With r2SCAN+rVV10, we obtain for Ba2 P2 Se6 (space group P2₁/c) a compression modulus of 29 GPa.

With r2SCAN, we obtain for TiSi2O6 (space group C2/c) a compression modulus of 114 GPa.

Calculations on Al1 Ba1 La1 O4 (space group P2₁2₁2₁) with r2SCAN+rVV10 yield a compression modulus of 118 GPa.

With r2SCAN, we obtain for SrAlGe (space group P-6m2) a compression modulus of 52 GPa.

Calculations on Ag2InGaO4 (space group P-3m1) with r2SCAN yield a compression modulus of 139 GPa.

With r2SCAN+rVV10, we obtain for γ-InSe a compression modulus of 28 GPa. In the lab, InSe (R3m) shows a bulk modulus of 35 GPa (3-layer polytype, ultrasonic measurement).

Calculations on Hf1 N2 Th1 (space group R-3m) with r2SCAN yield a compression modulus of 217 GPa.

Calculations on Cu6TiO8 (space group I422) with r2SCAN+U yield a compression modulus of 150 GPa.

Calculations on Co3 Ni5 (space group Cmmm) with r2SCAN yield a compression modulus of 219 GPa.

Calculations on Cu2CdSiTe2Se2 (space group Fmm2) with r2SCAN yield a compression modulus of 59 GPa.

With r2SCAN, we obtain for IrCu3 (space group R-3m) a compression modulus of 209 GPa.

Calculations on S2 Te1 Zn3 (space group Cc) with r2SCAN yield a compression modulus of 66 GPa.

With r2SCAN+rVV10, we obtain for Ga1 Li1 Po2 (space group I-42d) a compression modulus of 27 GPa.

With PBEsol, we obtain for Pt1 Ti1 Zn2 (space group Fm-3m) a compression modulus of 170 GPa.

Calculations on Bi1 La3 O7 (space group Cmcm) with r2SCAN+rVV10 yield a compression modulus of 139 GPa.

Calculations on Mg4 Mo2 O9 (space group C2/c) with r2SCAN+U yield a compression modulus of 156 GPa.